DFT results

We ran r2SCAN+D4 on triclinic Nb<sub>3</sub>Te<sub>2</sub>Br<sub>4</sub> (P-1) and found that its formation energy is -0.90 eV/atom. When tetragonal Mg<sub>4</sub>(SO<sub>4</sub>)<sub>3</sub>(SeO<sub>4</sub>) (P-4m2) is calculated with DFT (r2SCAN), the magnetization M is 0.00 Bohr magnetons per atom. We ran DFT (r2SCAN) on orthorhombic AgAl(CO<sub>3</sub>)(OH)<sub>2</sub> (Imma) and found that its formation energy is -1.63 eV/atom. When Ni7Al6Si2 (R-3m) is calculated with DFT (r2SCAN), the crystal density is 5.78 g/cm³, the decomposition energy (negative if stable) is 27 meV/atom, the cohesive energy is 4.83 eV/atom and the DOS at the Fermi level is 0.38 per eV per atom. When orthorhombic Ni-Rh-Ga compound Ni<sub>8</sub>RhGa (Cmmm) is calculated with DFT-PBEsol, the maximum on-site magnetic moment is 0.65 μ_B, the μ_0M_s is 0.49 T, the abs((N_↑ − N_↓)/(N_↑ + N_↓)) at E<sub>F</sub> is 66 % and the energy by which FM order is favored over the best competing order is 6 meV per magnetic atom. We ran DFT (r2SCAN) on rhombohedral cesium scandium hafnium nitride (CsSc<sub>2</sub>Hf<sub>2</sub>N<sub>5</sub>) (R-3m) and found that its formation energy is -1.75 eV/atom. We ran r2SCAN+rVV10 on orthorhombic LiGeSi<sub>2</sub>As<sub>3</sub> (Pnma) and found that its atomic volume is 22.6 A^3/atom. When orthorhombic SmTaON<sub>2</sub> (Pmn2<sub>1</sub>) is calculated with DFT (r2SCAN), the modulus of rigidity is 113 GPa and the Young's modulus of elasticity is 289 GPa. When austinite CaZn(AsO<sub>4</sub>)(OH) is calculated with DFT (r2SCAN), the atomic volume is 11.1 A^3/atom. Experimentally, it has a volume of 11.19 Å³/atom (diffraction). We ran DFT (r2SCAN) on orthorhombic In<sub>3</sub>GeO<sub>6</sub> (Cmc2<sub>1</sub>) and found that its bulk modulus is 143 GPa. When CaNi3ZnC (P6/mmm) is calculated with DFT (r2SCAN) (remark: +3.09 eV and +3.68 eV on other faces), the difference in adsorption energies (C minus O) at the r²SCAN level is 3.08 eV. When AgGaO2 (Pna21) is calculated with DD-r2SCANH with spin-orbit coupling, the energy by which the lowest direct gap exceeds the band gap with the DD-r2SCANH functional is 0.04 eV. We ran DFT (r2SCAN) on monoclinic calcium scandium oxide (Ca<sub>2</sub>Sc<sub>5</sub>O<sub>9</sub>) (C2/m) and found that its modulus of rigidity is 91 GPa and its Young's modulus of elasticity is 232 GPa. We ran r2SCAN+rVV10 on monoclinic strontium tin selenide (SrSnSe<sub>2</sub>) (P2<sub>1</sub>/c) and found that its atomic volume is 29.4 A^3/atom. We ran DFT (r2SCAN) on orthorhombic barium tantalum oxide (BaTa<sub>2</sub>O<sub>6</sub>) (Cmcm) and found that its high-frequency dielectric constant is 4.70, its min. optical phonon freq. (Γ point) is -27 cm-1 and its highest Γ-point phonon frequency including LO–TO splitting is 918 cm-1. When rhombohedral Zr-Fe-Co-Al compound Zr<sub>3</sub>Fe<sub>5</sub>Co<sub>3</sub>Al (R3m) is calculated with DFT (r2SCAN), the bulk modulus is 139 GPa. When a rhombohedral Zr-Ru-Os-Al compound Zr<sub>6</sub>Ru<sub>6</sub>OsAl(10-10) slab (R-3) is calculated with DFT (r2SCAN), the surface energy is 2.49 J m-2. We ran learned potential, on a structure that it relaxed and DFT didn't on a trigonal Ti-Re-Ni-Ga compound Ti<sub>2</sub>ReNi<sub>2</sub>Ga(11-20) slab (P-3m1) and found that its CO adsorption energy E<sub>ads</sub> by machine-learned force field (MLFF-optimised geometry, not re-optimised with DFT) is -1.82 eV. We ran hybrid DFT (HSE06) on alabandite (MnS) and found that its calculated direct band gap is 3.53 eV, its crystal density is 4.10 g/cm³ and its decomposition energy (negative if stable) is 41 meV/atom. Experiment gives it a density of 4 g/cm³ (green form). When trigonal zirconium tantalum carbide (Zr<sub>4</sub>Ta<sub>9</sub>C<sub>11</sub>) (P-3m1) is calculated with DFT (r2SCAN), the modulus of rigidity is 184 GPa and the Young's modulus of elasticity is 454 GPa. When orthorhombic lead hafnium oxide (PbHfO<sub>4</sub>) (Cmmm) is calculated with r2SCAN+rVV10, the crystal density is 9.43 g/cm³, the decomposition energy (negative if stable) is 41 meV/atom and the cohesive energy is 5.93 eV/atom. We ran DFT (r2SCAN) on LiAlO2 (I-42d) and found that its modulus of rigidity is 60 GPa and its Young's modulus of elasticity is 150 GPa. When monoclinic calcium molybdenum oxide (CaMo<sub>2</sub>O<sub>7</sub>) (P2<sub>1</sub>) is calculated with hybrid DFT (HSE06), the formation energy is -2.23 eV/atom. We ran r2SCAN+rVV10 on SrScC3 (C2/m) and found that its calculated VBM–CBM gap is 0.00 eV. When Cs3Bi2Cu3O6 (R-3m) is calculated with r2SCAN+rVV10, the crystal density is 5.84 g/cm³. When InClF2 (Cmcm) is calculated with HSE06+D3, the calculated VBM–CBM gap is 4.67 eV. When orthorhombic Ba<sub>4</sub>Zn<sub>5</sub>As<sub>4</sub>O<sub>3</sub> (Pmna) is calculated with DFT (r2SCAN), the magnetization M is 0.00 Bohr magnetons per atom. When the (111) facet of orthorhombic titanium tantalum tin oxide (Ti<sub>6</sub>TaSnO) (Pmn2<sub>1</sub>) is calculated with DFT (r2SCAN), the surface energy is 2.05 J m-2. When triclinic Ag<sub>15</sub>Ge<sub>2</sub>P<sub>15</sub>N<sub>32</sub> (P1) is calculated with hybrid DFT (HSE06), the magnetization M is 0.00 Bohr magnetons per atom. When a neutral N monovacancy (VN) in rhombohedral ordered LaW<sub>0.5</sub>Mo<sub>0.5</sub>N<sub>3</sub> (R3) (N-rich) is calculated with DFT (r2SCAN), the defect formation energy is 1.32 eV. When Mo6NiZn3N2 (P21) (compare: mixture) is calculated with RPBE, the GGA-RPBE atomic volume is 13.15 A^3/atom and the E<sub>form</sub> (GGA-RPBE) is -0.129 eV/atom. We ran r2SCAN+rVV10 on the (20-21) surface of SF6 (P-3m1) and found that its surface energy is 0.11 J m-2.